triclinic As3Ba4BiO10 (P1, no. 1) by r2SCAN -> lowest zone-center optical phonon frequency (negative if imaginary) 41.47 cm^-1, mean high-frequency relative permittivity 4.069, directionally averaged long-wavelength refractive index 2.017
monoclinic GaGe3In2 (Pm, no. 6) by PBEsol (remark: doubtful: the cell and its end members may not have kept one structure) -> energy relative to the composition-weighted average of InGa2 and InGe2 in their I4/mmm forms 12.71 meV/atom
rhombohedral Cl6Pb2Sn (R-3m, no. 166), on the lattice of Pb2SnBr6 by r2SCAN+rVV10 (remark: doubtful: a control may not isolate what it is meant to, or may not be quite as described) -> lowest zone-center optical phonon frequency (negative if imaginary) -36.23 cm^-1
cubic FePd7 (Fm-3m, no. 225) by MACE-MPA-0 (machine-learned potential) -> atomic volume 15.2 Å^3/atom
rhombohedral MoS6TaV2 (R3, no. 146), at 5 GPa by r2SCAN -> density of states N(E) averaged over approximately E_F ± 0.2 eV 0.714 states/eV per atom
rhombohedral ordered Si2.5Ge1.5C (R3m, no. 160), at 6 GPa by PBEsol -> lowest zone-center optical phonon frequency (negative if imaginary) 51.43 cm^-1
monoclinic bismuth sesquioxide, at 10 GPa by r2SCAN -> atomic volume 14.8 Å^3/atom; vs experiment: Bi2O3 (P21/c) at ambient pressure: volume = 16.47 Å³/atom (diffraction)
tetragonal HfNi2Si2 (I4/mmm, no. 139), at 10 GPa by SevenNet-0 (machine-learned potential) (remark: without LO-TO splitting) -> ω_max(Γ) 552 cm^-1
Cs2MgI2Cl2 (I4/mmm), -0.75% uniaxial strain along [100] by PBEsol -> ε(0) 8.7
tetragonal CaGaLa2 (P4mm, no. 99) by HSE06 -> density of states N(E) averaged over approximately E_F ± 0.2 eV 0.646 states/eV per atom, average Fermi velocity 2.789 10⁵ m/s
orthorhombic HgLuOS (Cmme, no. 67) by TASK -> density of states N(E) averaged over approximately E_F ± 0.2 eV 0.590 states/eV per atom
orthorhombic Cu5Rh (Cmmm, no. 65), +3.6% shear strain between [100] and [001] by r2SCAN+SOC -> calculated electronic band gap 0.00 eV
hexagonal LiNbO2 (lithium niobite) (P63/mmc, no. 194), -1% biaxial strain in the (10-10) plane by r2SCAN -> lowest zone-center optical phonon frequency (negative if imaginary) 75.00 cm^-1, mean high-frequency relative permittivity 8.288, directionally averaged long-wavelength refractive index 2.879
Nb6Cr (C2/m) by r2SCAN -> lowest zone-center optical phonon frequency (negative if imaginary) 92.16 cm^-1
trigonal Sc3SeTe2 (P-3m1, no. 164), -4.5% uniaxial strain along [0001] by vdW-DF3-opt2 -> density of states N(E) averaged over approximately E_F ± 0.2 eV 0.698 states/eV per atom, total energy per atom referenced to zero strain 8.181 meV/atom, uniaxial tensile stress (negative in compression) -2.530 GPa
rhombohedral Br6Cu2Ti (R-3, no. 148) by r2SCAN+rVV10 -> bulk modulus 22 GPa
Y2PtCuAl4 (Amm2) by optB86b-vdW -> density of states N(E) averaged over approximately E_F ± 0.2 eV 0.283 states/eV per atom
hexagonal CuGeHf (P-6m2, no. 187) by r2SCAN+rVV10+SOC -> enthalpy of formation -0.47 eV/atom
CoAsO4 (C2/m), -1.2% biaxial strain in the (100) plane by HSE06+D3(BJ) -> atomic volume 9.9 Å^3/atom
tetragonal BHf5N4 (I4/m, no. 87), at 6 GPa by r2SCAN -> volume change -2.226 %
orthorhombic HgP2 (Pna21, no. 33), +1.5% uniaxial strain along [001] by PET-OMat-S (machine-learned potential) -> atomic volume 24.0 Å^3/atom
trigonal AgAlSe2 (silver aluminium diselenide) (P3m1, no. 156) by PBEsol -> atomic volume 20.9 Å^3/atom; vs experiment: AgAlSe2 (I-42d): volume = 23.83 Å³/atom (diffraction)
Cu2Sb-type manganese aluminum germanide (P4/nmm, no. 129), -1% biaxial strain in the (110) plane by r2SCAN -> density of states N(E) averaged over approximately E_F ± 0.2 eV 0.319 states/eV per atom, spin polarisation of the electronic states near the Fermi level 45.73 %, highest spin moment of any atom 2.557 μB, total energy per atom referenced to zero strain 2.809 meV/atom, direction-averaged in-plane stress σ_ip (positive for tension) -3.122 GPa; vs experiment: unstrained MnAlGe (Cu2Sb type, P4/nmm): ordered moment = 1.7 μB (for Mn, M(I) site)
La2O2Te (I4/mmm) by HSE06 -> calculated direct band gap 3.079 eV